Computed values

According to HSE06@PBE, a film, in (11-20) orientation, of AlGaP2 (parent-cubic {110} orientation, thickness of about 8 Å, with replacement of the outermost phosphorus by nitrogen) has a calculated minimum direct energy gap of 0.997 eV.
According to PBE0@PBE, a (10-10)-oriented surface of wurtzite cadmium telluride in P63mc (16.1 Å thick layer) has a calculated minimum direct energy gap of 2.385 eV. As measured, CdTe (P63mc) has a band gap of 1.47 eV (film, UV-Vis absorption).
According to DFT-PBEsol, a (11-20)-oriented surface of Pb2SSe in R-3m (8.6 Å thick layer) has a calculated minimum direct energy gap of 1.314 eV. As measured, bulk PbS0.5Se0.5 (alloy, Fm-3m) has a band gap of 0.33 eV (300 K).
At the HSE06@PBE level, a nanosheet of BiS3Sb3Te3 in Cm (1 monolayer) shows a calculated minimum direct energy gap of 1.427 eV.
According to r2SCAN+rVV10, the (11-20) surface of wurtzite CdS in P63mc (10.3 Å film) has a calculated minimum direct energy gap of 2.153 eV. As measured, bulk CdS (greenockite, P63mc) has a band gap of 2.4 eV.
At the WC level, wurtzite CdSe in P63mc shows a calculated minimum direct energy gap of 0.456 eV. As measured, it has a band gap of 1.7 eV (300 K).
At the HSE06@PBE level, GeSiO4 in P2/c shows a calculated minimum direct energy gap of 5.327 eV.
At the DFT-PBE level, the (100) surface of Cd5S3Te2 in I-4m2 (6.6 Å film) shows a calculated minimum direct energy gap of 1.065 eV.